Computed values

CoFe₂Mn₂ (space group Cm) by MEAM (force field) => average volume per atom 11.8 Å^3/atom
germanium by PBE => average volume per atom 24.0 Å^3/atom [observed: volume = 22.63 Å³/atom (diffraction)]
Cd₄TeSe₃ (space group P4̄3m) by bond-order (force field) => average volume per atom 29.1 Å^3/atom
AlGaIn₂N₄ (space group P3m1) by PBE => average volume per atom 13.6 Å^3/atom
thortveitite (Sc2Si2O7) (space group C2/m) by PBE => average volume per atom 11.8 Å^3/atom [observed: volume = 11.47 Å³/atom (diffraction)]
alpha-germanium selenide (space group Pnma) by LDA => average volume per atom 21.4 Å^3/atom [observed: volume = 22.57 Å³/atom (diffraction)]
AlInO3 (space group R3c) by MACE-MPA-0 (machine-learned potential) => average volume per atom 10.6 Å^3/atom
Pt₅NiGeSi₅ (space group Pm) by PBE => average volume per atom 14.6 Å^3/atom
Co₆WTa (space group P4/mmm) by PBEsol => average volume per atom 11.3 Å^3/atom
WMoSO3 (space group Amm2) by PBEsol => average volume per atom 12.5 Å^3/atom
Zn₃HgTe₃Se (space group Cm) by Stillinger-Weber (force field) => average volume per atom 28.2 Å^3/atom
Zr₂CN (space group P4/mmm) by r²SCAN+D3(BJ)-ATM => average volume per atom 12.5 Å^3/atom